Computed values

PdNiSn2 [P4mm]; r2SCAN; density of states N(E) averaged over approximately E_F ± 0.2 eV: 0.351 states/eV per atom; average Fermi velocity: 6.560 10⁵ m/s
Lu5BiTe4 [Immm, No. 71], on the lattice of Lu5BiSe4; r2SCAN+SOC (remark: doubtful); density of states N(E) averaged over approximately E_F ± 0.2 eV: 0.374 states/eV per atom
Cs2IrF6 [Fm-3m, No. 225], +1% biaxial strain in the (111) plane; vdW-DF-C09; density of states N(E) averaged over approximately E_F ± 0.2 eV: 0.914 states/eV per atom; DOS spin polarization near E_F: -97.72 %; maximum atom-resolved spin moment: 0.667 μ_B
AlNbRu4Co2 [Pmm2]; r2SCAN; density of states N(E) averaged over approximately E_F ± 0.2 eV: 1.153 states/eV per atom
ZrTaSTe3 [P3m1, No. 156], -3% biaxial strain in the (0001) plane; SCAN+rVV10; density of states N(E) averaged over approximately E_F ± 0.2 eV: 0.615 states/eV per atom; mean biaxial stress (tension positive): -2.800 GPa
IrCu [Pm-3m, No. 221]; optB88-vdW; density of states N(E) averaged over approximately E_F ± 0.2 eV: 1.551 states/eV per atom; average Fermi velocity: 3.262 10⁵ m/s; DOS spin polarization near E_F: -5.60 %; maximum atom-resolved spin moment: 0.502 μ_B
Nb7Ge [I4/mmm, No. 139], +3% uniaxial strain along [110]; LDA (VWN); density of states N(E) averaged over approximately E_F ± 0.2 eV: 1.138 states/eV per atom
L12 TmIn3; PBEsol+U; density of states N(E) averaged over approximately E_F ± 0.2 eV: 2.228 states/eV per atom; average Fermi velocity: 1.928 10⁵ m/s; DOS spin polarization near E_F: -81.52 %; maximum atom-resolved spin moment: 1.254 μ_B
IrSn [R-3m, No. 166]; OFR2; density of states N(E) averaged over approximately E_F ± 0.2 eV: 0.579 states/eV per atom; average Fermi velocity: 5.463 10⁵ m/s; total energy with respect to the P63/mmc structure: 350.8 meV atom⁻¹
MnAgCuAl [F-43m, No. 216], +2% biaxial strain in the (001) plane; PBEsol; density of states N(E) averaged over approximately E_F ± 0.2 eV: 0.341 states/eV per atom; average Fermi velocity: 7.622 10⁵ m/s; DOS spin polarization near E_F: -7.85 %; maximum atom-resolved spin moment: 3.529 μ_B; magnetocrystalline anisotropy energy (positive for an easy axis): 0.001 meV atom⁻¹; magnetocrystalline anisotropy constant K (K > 0 for an easy axis): 0.016 MJ/m³
Ti4TaAl5 [P4/mmm, No. 123], +0.8% biaxial strain in the (001) plane; PBEsol; density of states N(E) averaged over approximately E_F ± 0.2 eV: 0.813 states/eV per atom; strain energy: 1.052 meV atom⁻¹; mean biaxial stress (tension positive): 1.599 GPa
Ca4AgTiN2 [Amm2], on the lattice of Ca4AgSnN2; r2SCAN; density of states N(E) averaged over approximately E_F ± 0.2 eV: 0.314 states/eV per atom; DOS spin polarization near E_F: 11.89 %; maximum atom-resolved spin moment: 1.735 μ_B
AlGa4NSb4 [R3m]; HSE06; density of states N(E) averaged over approximately E_F ± 0.2 eV: 0.078 states/eV per atom
La2Au4AgSn3 [P-4m2]; PBEsol+U; density of states N(E) averaged over approximately E_F ± 0.2 eV: 0.520 states/eV per atom
L12 Fe3Ge, +2% uniaxial strain along [001]; LDA; density of states N(E) averaged over approximately E_F ± 0.2 eV: 1.142 states/eV per atom; average Fermi velocity: 1.840 10⁵ m/s; DOS spin polarization near E_F: -42.68 %; maximum atom-resolved spin moment: 1.908 μ_B; magnetocrystalline anisotropy energy (positive for an easy axis): 0.038 meV atom⁻¹; magnetocrystalline anisotropy constant K (K > 0 for an easy axis): 0.543 MJ/m³ [observed: unstrained Fe3Ge (Pm-3m): ordered moment 2.2 μB (for Fe, by magnetisation measurements)]
TaPtSe3Te [Cm, No. 8], -2% biaxial strain in the (100) plane; r2SCAN+D3(BJ); density of states N(E) averaged over approximately E_F ± 0.2 eV: 0.554 states/eV per atom; strain energy: 7.781 meV atom⁻¹; mean biaxial stress (tension positive): -2.697 GPa